W$_{3}$Se$_{5}$S, sheet
functional: revPBE
remark: doubtful
ionization energy: 4.99 eV

VPtSSe3 [P3m1], -1.6% biaxial strain in the (0001) plane
functional: PBE+D3(BJ)
lattice constant a: 3.500 Å
lattice constant c: 10.77 Å
density: 7.485 g/cm³
mean distance to the nearest neighbour: 2.463 Å
shortest distance from Pt to its first shell of neighbours: 2.388 Å
longest distance from Pt to its first shell of neighbours: 2.475 Å

trigonal IrCo$_{2}$ [P$\bar{3}$m1], -1.2% [0001] uniaxial strain
functional: DFT (r2SCAN)
remark: not the ground state
density of states within about 0.2 eV of the Fermi level: 1.011 states/eV per atom
mean Fermi velocity: 3.752 10⁵ m/s
spin polarisation near the Fermi level: -56.88 %
largest spin moment on one atom: 2.019 μB

orthorhombic Ca$_{2}$AgPb [Amm2]
functional: DFT (r2SCAN)
density of states within about 0.2 eV of the Fermi level: 0.378 states/eV per atom
mean Fermi velocity: 4.856 10⁵ m/s

Bi2MoO6 [Cmce]
functional: DFT (PBEsol)
lattice constant a: 5.352 Å
lattice constant b: 16.51 Å
lattice constant c: 5.391 Å
density: 8.505 g/cm³
mean distance to the nearest neighbour: 2.050 Å
shortest distance from Mo to its first shell of neighbours: 1.876 Å
lab value: Bi2MoO6 (γ, Pca21): density = 8.25 g/cm³ (X-ray density, X-ray diffraction)

tetragonal HZO [P$\bar{4}$m2]
functional: DFT (PBEsol)
static permittivity: 55.3
lab value: Hf0.5Zr0.5O2 (alloy): static permittivity = 61 (10 nm film, 1 kHz, zero bias, oxygen-deficient (0.1 s ozone dose), mixed orthorhombic/tetragonal, small-signal capacitance)

tetragonal TiNbO$_{4}$ [P$\bar{4}$m2], at 3 GPa
functional: DFT (PBEsol)
net moment: 0.15 μB/atom

orthorhombic Fe$_{2}$SSe [C222]
functional: DFT (PBEsol)
density of states within about 0.4 eV of the Fermi level: 1.252 states/eV per atom
largest spin moment on one atom: 2.827 μB

orthorhombic Hf$_{3}$TiN$_{4}$ [Pmm2], -0.75% [001] uniaxial strain
functional: DFT (r2SCAN)
longest distance from Ti to its first shell of neighbours: 2.211 Å
mean transverse strain: 0.160 %

rutile SnO2 [P42/mnm], +1.5% biaxial strain in the (001) plane
functional: rigid-ion Morse (force field)
remark: without LO-TO splitting
top optical phonon: 823 cm-1
lab value: unstrained SnO2 (rutile, P42/mnm): highest zone-centre phonon = 776 cm⁻¹ (single crystal, B2g, Raman)

trigonal SnSeTe [P3m1]
functional: rev-vdW-DF2
remark: doubtful: it relaxed to a cell whose proportions differ from the given one's by over 8%
density of states within about 0.2 eV of the Fermi level: 0.555 states/eV per atom
mean Fermi velocity: 7.140 10⁵ m/s

orthorhombic Ga$_{2}$AlAs$_{3}$ [Imm2]
functional: DFT (PBEsol)
remark: without LO-TO splitting
top optical phonon: 356 cm-1

anatase-type zirconia [I4$_{1}$/amd], -2.25% [001] uniaxial strain
functional: GW (G0W0 from PBEsol)
computed smallest direct gap: 5.889 eV
lab value: unstrained ZrO2 (monoclinic, P21/c): smallest direct gap = 5.3 eV (electron energy loss spectroscopy)

hexagonal titanium dioxide [P6$_{2}$22]
functional: GFN1-xTB (tight binding)
computed band gap: 3.13 eV
lab value: TiO2 (phase not stated): band gap = 3.0 eV (bulk)

Hf2TiO6 [P-3m1]
functional: DFT (PBE)
remark: doubtful: it includes the strain energy of another functional's geometry
energy of formation: -3.18 eV/atom

NiAl [P-6m2], on the lattice of NiPt
functional: DFT (PBE)
computed band gap: 0.00 eV
lab value: unstrained NiAl (CsCl structure, Pm-3m): band gap = 0 eV (metallic, no gap)

ScAlO3 perovskite [Pnma], -1.5% uniaxial strain along [001]
functional: DFT (PBEsol)
longest distance from Al to its first shell of neighbours: 1.921 Å
mean transverse strain: 0.415 %

monoclinic Y$_{2}$Sc$_{3}$N$_{5}$ [C2/m]
functional: DFT (r2SCAN)
remark: doubtful: it includes the strain energy of another functional's geometry
energy of formation: -2.07 eV/atom

trigonal ZrSeS [P$\bar{3}$m1]
functional: revTPSS
remark: doubtful: it includes the strain energy of another functional's geometry
energy of formation: -1.32 eV/atom

tetragonal HfZr$_{2}$SnSe$_{8}$ [I$\bar{4}$]
functional: DFT (PBEsol)
energy of formation: -0.94 eV/atom

rhombohedral Pb$_{3}$Ge$_{2}$Te$_{5}$ [R$\bar{3}$m]
functional: DFT (PBEsol)
hole mass (harmonic mean over directions): 0.103 m_e

cubic TaMnPtAl [F$\bar{4}$3m]
functional: DFT (LDA)
density: 13.59 g/cm³
mean distance to the nearest neighbour: 2.629 Å
lattice constant a: 6.072 Å
mean distance from the Pt site to its 8 nearest neighbours: 2.629 Å

SiSn [I-4m2]
functional: DFT (LDA)
density of states within about 0.2 eV of the Fermi level: 0.396 states/eV per atom
mean Fermi velocity: 12.74 10⁵ m/s

rhombohedral gallium(II) sulfide [R3m]
functional: PBEsol+D3(BJ)
mean electron mass: 0.39 m_e